| Compound | Symmetry | System | experimental value | Method | Result |
|---|---|---|---|---|---|
| Hf4Pd | I4/mmm | - | - | r²SCAN | electronic density of states near the Fermi level (within about 0.2 eV) 0.932 states/eV per atom |
| InAu5 | R32, rhombohedral | - | - | r²SCAN | electronic density of states near the Fermi level (within about 0.2 eV) 0.283 states/eV per atom; ħω_p (directional average) 7.648 eV; basal-plane Drude plasma energy ħω_p 7.598 eV; intraband plasma frequency ω_p (E ∥ c) 7.748 eV; directionally averaged resistivity–mean free path product 10.69 10⁻¹⁶ Ω m²; bulk resistivity × MFP, basal plane 10.69 10⁻¹⁶ Ω m² |
| Al4NiGe | P4/mmm, tetragonal | - | - | r²SCAN | electronic density of states near the Fermi level (within about 0.2 eV) 0.283 states/eV per atom |
| Al2GaCuLa | Imm2, orthorhombic | fixed LaPdGaAl2 cell | - | HSE06 | electronic density of states near the Fermi level (within about 0.2 eV) 0.251 states/eV per atom |
| Al2CuPt | Cmme, orthorhombic | - | - | MS1 | electronic density of states near the Fermi level (within about 0.2 eV) 0.205 states/eV per atom |
| Cu2Ca3Sr | P4mm, tetragonal | - | - | PBEsol | electronic density of states near the Fermi level (within about 0.2 eV) 0.931 states/eV per atom; Hill shear modulus 15.70 GPa; Young's modulus (Voigt–Reuss–Hill average) 39.46 GPa; elastic constant C11 58.90 GPa; elastic constant C12 10.84 GPa; elastic constant C13 14.40 GPa |
| CrN | P-6m2 | - | CrN (B1-NaCl, Fm-3m): Young's modulus = 400 GPa | PBEsol | electronic density of states near the Fermi level (within about 0.2 eV) 0.664 states/eV per atom; Fermi-surface average of v_F 3.467 10⁵ m/s; Hill shear modulus 255.6 GPa; Young's modulus (Voigt–Reuss–Hill average) 630.0 GPa; elastic constant C11 740.0 GPa; elastic constant C12 188.6 GPa |
| ZrMo2N | P4/nmm | - | - | HSE06 | electronic density of states near the Fermi level (within about 0.2 eV) 0.312 states/eV per atom; Hill shear modulus 138.8 GPa; Young's modulus (Voigt–Reuss–Hill average) 354.9 GPa; elastic constant C11 513.9 GPa; elastic constant C12 145.1 GPa; elastic constant C13 151.1 GPa |
| ZnCuAu2 | P4/mmm, tetragonal | - | - | PBEsol | electronic density of states near the Fermi level (within about 0.2 eV) 0.278 states/eV per atom; elastic constant C11 160.8 GPa; elastic constant C12 154.9 GPa; elastic constant C13 157.4 GPa; elastic constant C33 153.0 GPa; elastic constant C44 68.85 GPa |
| GeCdSn2SbAs3 | Cm, monoclinic | - | - | HSE06 | electronic density of states near the Fermi level (within about 0.2 eV) 0.162 states/eV per atom |
| Ti6PdSb | Pm-3 | - | - | r2SCAN-L | electronic density of states near the Fermi level (within about 0.2 eV) 0.996 states/eV per atom |
| In2AlMgSr2 | Cm, monoclinic | uniaxial strain ε = +2.25% along [010] | - | r2SCAN+D3(BJ) | electronic density of states near the Fermi level (within about 0.2 eV) 0.379 states/eV per atom; strain energy per atom 3.309 meV per atom; uniaxial stress (tension positive) 1.570 GPa |
| MnO2 | Pnnm, orthorhombic | - | MnO2 (rutile, P42/mnm): ordered moment = 2.34 μB (for Mn, neutron scattering) | LDA | electronic density of states near the Fermi level (within about 0.2 eV) 0.249 states/eV per atom; largest atomic spin magnetic moment 2.579 Bohr magnetons |
| Ni2PdS4 | Cmmm | - | - | HSE06 | electronic density of states near the Fermi level (within about 0.2 eV) 0.368 states/eV per atom |
| TiV4AlC2 | P-6m2 | - | - | r²SCAN | electronic density of states near the Fermi level (within about 0.2 eV) 0.849 states/eV per atom |
| Cu3Au-type Ir3V | - | uniaxial strain ε = -1.5% along [001] | - | rSCAN | electronic density of states near the Fermi level (within about 0.2 eV) 0.478 states/eV per atom; Fermi-surface average of v_F 5.215 10⁵ m/s |
| VWS3Se | P3m1, trigonal | (0001) biaxial strain, ε_∥ = +1.5%, ε_⊥ = 0 | - | PBEsol+SOC | electronic density of states near the Fermi level (within about 0.2 eV) 0.369 states/eV per atom; largest atomic spin magnetic moment 0.702 Bohr magnetons; largest single-atom μ_orb (magnitude) 0.007 Bohr magnetons |
| RuTaC | P-62m, hexagonal | fixed ZrRuC cell | - | PBEsol | electronic density of states near the Fermi level (within about 0.2 eV) 0.576 states/eV per atom |
| TaGe | I41md, tetragonal | fixed TaP cell | - | PBEsol | electronic density of states near the Fermi level (within about 0.2 eV) 0.779 states/eV per atom; Fermi-surface average of v_F 2.590 10⁵ m/s |
| Au3CuY2Mg2 | I4mm, tetragonal | - | - | r2SCAN+SOC | electronic density of states near the Fermi level (within about 0.2 eV) 0.489 states/eV per atom |
| NiCuTe | F-43m | - | - | r2SCAN+rVV10 | electronic density of states near the Fermi level (within about 0.2 eV) 0.500 states/eV per atom; Fermi-surface average of v_F 6.223 10⁵ m/s |
| SnTi2Te6 | P-31m | - | - | rVV10 | electronic density of states near the Fermi level (within about 0.2 eV) 0.712 states/eV per atom; Hill shear modulus 8.98 GPa; Young's modulus (Voigt–Reuss–Hill average) 24.62 GPa; elastic constant C11 49.70 GPa; elastic constant C12 31.80 GPa; elastic constant C13 23.72 GPa |
| Cu2GeTe3 | Imm2, orthorhombic | uniaxial strain ε = -0.75% along [001] | - | PBEsol | electronic density of states near the Fermi level (within about 0.2 eV) 0.180 states/eV per atom; strain energy per atom 0.186 meV per atom; uniaxial stress (tension positive) -0.278 GPa |
| NiRhP | F-43m, cubic | - | - | HSE12s | electronic density of states near the Fermi level (within about 0.2 eV) 0.362 states/eV per atom; Fermi-surface average of v_F 7.097 10⁵ m/s |
| AlYSi | I41md, tetragonal | - | - | r²SCAN | electronic density of states near the Fermi level (within about 0.2 eV) 0.114 states/eV per atom |
| Pt | - | uniaxial strain ε = +2% along [111] | unstrained Pt (Fm-3m): plasma energy = 5.1 eV, plasma energy = 6.6 eV (300 K, infrared Drude fit) | WC | electronic density of states near the Fermi level (within about 0.2 eV) 1.814 states/eV per atom; Fermi-surface average of v_F 4.205 10⁵ m/s; ħω_p (directional average) 8.782 eV; basal-plane Drude plasma energy ħω_p 8.985 eV; intraband plasma frequency ω_p (E ∥ c) 8.363 eV; directionally averaged resistivity–mean free path product 3.522 10⁻¹⁶ Ω m² |
| AlGa2Mn3 | Cmmm, orthorhombic | [010], [001] shear strain component = +1.5% | - | LDA | electronic density of states near the Fermi level (within about 0.2 eV) 0.549 states/eV per atom; spin polarisation of the electronic states near the Fermi level -29.64 %; largest atomic spin magnetic moment 2.385 Bohr magnetons |
| Sn2ScLa2 | Immm, orthorhombic | fixed La2ScGe2 cell | - | HSE06 | electronic density of states near the Fermi level (within about 0.2 eV) 0.619 states/eV per atom |
| AlCu | Pnma, orthorhombic | fixed AuAl cell | - | PBEsol | electronic density of states near the Fermi level (within about 0.2 eV) 0.323 states/eV per atom |
| Cd2Fe3Si | R-3m | - | - | rSCAN | electronic density of states near the Fermi level (within about 0.2 eV) 0.574 states/eV per atom; spin polarisation of the electronic states near the Fermi level -43.50 %; largest atomic spin magnetic moment 2.611 Bohr magnetons |
| YMg2As2 | P-3m1, trigonal | - | - | PBEsol+SOC | electronic density of states near the Fermi level (within about 0.2 eV) 0.339 states/eV per atom |
| GaZnTi2 | I4/mmm, tetragonal | - | - | LDA | electronic density of states near the Fermi level (within about 0.2 eV) 0.847 states/eV per atom; Fermi-surface average of v_F 3.290 10⁵ m/s |